Within DFT-PBEsol, the (100) surface of SrRu2As2 (I4/mmm) (8.3 Å film) is found to have a calculated VBM–CBM gap of 0.00 eV. In experiments on bulk SrRu2As2 (I4/mmm), the band gap is 0 eV (a metal, no gap).
Within SCAN, the (110) surface of IrMoO5 (Amm2) (4.1 Å film) is found to have a calculated VBM–CBM gap of 0.00 eV.